PbCaZrNbO6 (F-43m) by DFT-PBEsol → volume 13.4 Å³/atom
Cd4S2SeTe (P3m1), P3m1 order with 10% unlike pairs by MACE-MPA-0 (machine-learned potential) → volume 29.7 Å³/atom
CuAl7 intermetallic (C2/m), -3.6% biaxial strain in the (001) plane by EAM (force field) → volume 14.5 Å³/atom
yttrium orthoaluminate (YAlO3) (R32), -2% biaxial strain in the (0001) plane by DFT-r2SCAN → volume 11.1 Å³/atom; vs measured: unstrained YAlO3 (P63/mmc): volume = 12.34 Å³/atom (diffraction)
alpha-WSnO4 by DFT-PBEsol → volume 13.6 Å³/atom; vs measured: volume = 13.65 Å³/atom (diffraction)
K2TaNbO6 (potassium tantalum niobium oxide) (R3m) by SevenNet-0 (machine-learned potential) → volume 13.4 Å³/atom
Sc3Ta3Bi2 intermetallic (Amm2), at 2 GPa by PET-OMAD-S (machine-learned potential) → volume 20.0 Å³/atom
RuCuAl2 intermetallic (Cmme) by MACE-MPA-0 (machine-learned potential) → volume 13.5 Å³/atom
GeBi2Sb2Se7 (P3m1), -1% biaxial strain in the (0001) plane by DFT (LDA) → volume 25.2 Å³/atom
HfTi2NbN4 (hafnium titanium niobium nitride) (P2/m) by DFT-PBE → volume 10.4 Å³/atom
Mg3MnO4 (Pm-3m), +2% biaxial strain in the (001) plane by PET-OMat-S (machine-learned potential) → volume 10.5 Å³/atom
Ba8As4OH2 (I4/mmm), +0.5% uniaxial strain along [001] by SevenNet-0 (machine-learned potential) → volume 32.1 Å³/atom